Calculated properties

DFT-PBE gives a nanosheet of ZrSnS4 (on the lattice of TiSnS4) (remark: doubtful: the gap is so narrow that the bands may be crossed or inverted) a calculated bandgap energy of 0.11 eV. r²SCAN+rVV10 gives rhombohedral YInO3 (yttrium indium oxide) (R32) a calculated direct band gap of 3.391 eV. DFT-PBEsol predicts that rhombohedral Ru3WO8 (R-3) has an a-axis lattice constant of 6.833 Å, a c-axis length of 8.529 Å, a ρ_calc of 8.884 g/cm^3, an avg. NN distance rNN of 1.969 Å, a minimum first-shell coordination distance d_min of W of 1.963 Å and a longest W–neighbour distance in the first coordination sphere of 1.963 Å. PET-OMat-S (machine-learned potential) gives FeTeSe (Pmn21) (-1.5% uniaxial strain along [010]) (remark: without LO-TO splitting) a top zone-centre optical mode of 278 cm-1. DFT (LDA) predicts that hexagonal Ag2Ga (P-62m) (at 6 GPa) has a calculated bandgap energy of 0.00 eV. Experimentally, unstrained Cu (Fm-3m) has a volume of 11.81 Å³/atom (diffraction). DFT-PBEsol gives hcp copper (-1.6% biaxial strain in the (0001) plane) an atomic volume of 11.1 Å³/atom. SevenNet-l3i5 (machine-learned potential) gives A15 Nb3Si a bulk modulus of 190 GPa. When unstrained Mn3Ga (tetragonal, I4/mmm) is measured, a = 3.91, c = 7.1 Å and the density is 7184 kg/m³, or 7.184 g/cm³ (300 K, from X-ray cell). DFT-PBEsol gives tetragonal Mn3Ga (+2% uniaxial strain along [100]) a c-axis length of 6.946 Å, a ρ_calc of 8.060 g/cm^3, an avg. NN distance rNN of 2.516 Å, a minimum first-shell coordination distance d_min of Mn of 2.508 Å, a longest Mn–neighbour distance in the first coordination sphere of 2.639 Å and an average transverse strain of -0.904 %. hybrid DFT (HSE06) predicts that cubic strontium fluoride (+1.5% biaxial strain in the (001) plane) has a calculated direct band gap of 8.714 eV. revTPSS gives monoclinic Cu4In3AlO8 (P2/m) (+0.5% uniaxial strain along [001]) a calculated bandgap energy of 0.53 eV. DFT-PBEsol gives trigonal HfTiMoN3 (P3m1) a near-Fermi-level density of states (DOS, window half-width ≈ 0.2 eV) of 0.479 states/eV per atom. PET-OMat-S (machine-learned potential) predicts that orthorhombic ordered TaAs0.5P0.5 (Imm2) has an atomic volume of 16.7 Å³/atom. DFT (r2SCAN) predicts that hexagonal RuRh3 (P6_3/mmc) has a near-Fermi-level density of states (DOS, window half-width ≈ 0.2 eV) of 1.429 states/eV per atom. DFT-PBEsol gives hexagonal NiAl7 (P-6m2) (+2.25% biaxial strain in the (0001) plane, other dimensions held) an avg. NN distance rNN of 2.711 Å, a minimum first-shell coordination distance d_min of Al of 2.453 Å and a longest Al–neighbour distance in the first coordination sphere of 2.894 Å. DFT (r2SCAN) gives clinopyroxene calcium magnesium metasilicate (remark: doubtful) a harmonic mean of the directional hole effective masses of 2.094 m0. RPBE predicts that orthorhombic Ba3Ti2SnO9 (Cmm2) (+2.4% uniaxial strain along [010]) has a calculated bandgap energy of 1.98 eV. SevenNet-l3i5 (machine-learned potential) gives GdAgOSe (I41md) (remark: without LO-TO splitting) a top zone-centre optical mode of 469 cm-1. Measurements on ZnSe (P63mc) find a volume of 22.39 Å³/atom (diffraction). DFT-PBEsol gives wurtzite zinc selenide an atomic volume of 22.4 Å³/atom. HSE06@PBE gives a sheet of InSe an IP of 6.43 eV. DFT-PBE predicts that rhombohedral CdSnF6 (R-3) has an εs of 5.8. rev-vdW-DF2 predicts that PtReSe4 (P3m1) (at 1.5 GPa) has an a-axis lattice constant of 3.602 Å, a c-axis length of 11.14 Å, a ρ_calc of 9.248 g/cm^3 and an avg. NN distance rNN of 2.525 Å. DFT-PBEsol predicts that orthorhombic Co3PdSi8 (Pmmm) has a near-Fermi-level density of states (DOS, window half-width ≈ 0.4 eV) of 0.284 states/eV per atom. DFT (r2SCAN) gives orthorhombic CuCrTiSe4 (Ima2) a largest single-site spin moment (m_max) of 3.038 μB. DFT (r2SCAN) predicts that Ca2PbZrO6 (Fm-3m) has a calculated bandgap energy of 3.46 eV.